DFT results

r²SCAN gives Zr4Zn2O (C2/m) a formation energy of -1.02 eV/atom.

diffusion Monte Carlo on cohesion (with LDA's fixed nodes) gives NaSr3SbO6 (R-3c) a cohesive energy by diffusion Monte Carlo of 4.96 eV per atom.

r²SCAN gives a (101) slab of barium trisulfide (P-42_1m) a surface energy of 0.37 J/m2.

r²SCAN gives Zn5TeSe4 (I-4m2) a density of 5.37 g/cm³, an energy above competing phases of 15 meV/atom and a cohesive energy of 2.75 eV/atom.

r²SCAN gives pyrite-type PdN2 (Pa-3) a formation energy of 0.42 eV/atom.

r²SCAN predicts that Ta6AlSb (Pm-3) has a shear modulus of 51 GPa and a Young's modulus of 141 GPa.

r²SCAN predicts that Ca5La3S8 (R-3m) has a volume of 24.0 Å³/atom.

r2SCAN+rVV10 predicts that the (110) surface of LaSnBi (P4/nmm) (remark: perhaps lowered by a distortion) has a surface energy of 0.62 J/m2.

r2SCAN+U gives 12R-Rb2LiFeF6 a density of 4.05 g/cm³ and an energy above competing phases of -9 meV/atom.

diffusion Monte Carlo on cohesion (with LDA's fixed nodes, against r2SCAN) predicts that rubidium hexafluoroscandate (Fm-3m) has a correction by diffusion Monte Carlo to the cohesive energy of 0.04 eV per atom.

r2SCAN+rVV10 gives a (011) slab of Sr2MgP2 (Cmc2_1) (remark: may be polar) a surface energy of 0.92 J/m2.

r²SCAN gives a (100) slab of Co3Ga2Ge2 (Immm) a surface energy of 1.29 J/m2.

r²SCAN predicts that scheelite-type sodium perrhenate has a formation energy of -1.98 eV/atom. As measured, it has a formation enthalpy of -1057 kJ/mol (evaluated thermochemical data).

r²SCAN gives a (110) slab of inverse Heusler Fe2CoGa a surface energy of 1.95 J/m2.

r²SCAN predicts that Mn2RuAl3 (Pmma) has a volume of 13.5 Å³/atom.

r²SCAN predicts that FePd4Pt5 (Cmmm) has a density of 16.24 g/cm³, an energy above competing phases of 2 meV/atom, a cohesive energy of 5.10 eV/atom and a states at Fermi level of 0.97 per eV per atom.

diffusion Monte Carlo on cohesion (with LDA's fixed nodes, against r2SCAN) gives K3NaP2O6F2 (P-3m1) a correction by diffusion Monte Carlo to the cohesive energy of -0.03 eV per atom.

r²SCAN predicts that a (211) slab of tetragonal strontium stannate (I4/mcm) has a surface energy of 1.44 J/m2.

r²SCAN predicts that a (100) slab of MgAs2 (Pna2_1) has an ionization energy of 4.67 eV.

r2SCAN+rVV10 predicts that Ca3In2As4 (Pnnm) has a density of 4.70 g/cm³, an energy above competing phases of -16 meV/atom and a cohesive energy of 3.73 eV/atom. Measurements on Ca3In2As4 (orthorhombic) find a density of 4.69 g/cm³ (calculated from X-ray cell).

HSE06 gives TlAgTe (Pnma) a calculated least direct gap of 1.22 eV, a density of 8.48 g/cm³ and an energy above competing phases of -14 meV/atom.

r2SCAN+U predicts that lanthanum chromite (Pnma) has a formation energy of -3.20 eV/atom. Measurements on it find a formation enthalpy of -1536 kJ/mol (298.15 K, from solid-state cell emf measured at 875-1175 K).

r²SCAN predicts that Cu2SiS3 (P2_1/c) has a shear modulus of 26 GPa and a Young's modulus of 68 GPa.

r²SCAN gives Sr4CaCl10 (Immm) a calculated band gap of 5.82 eV.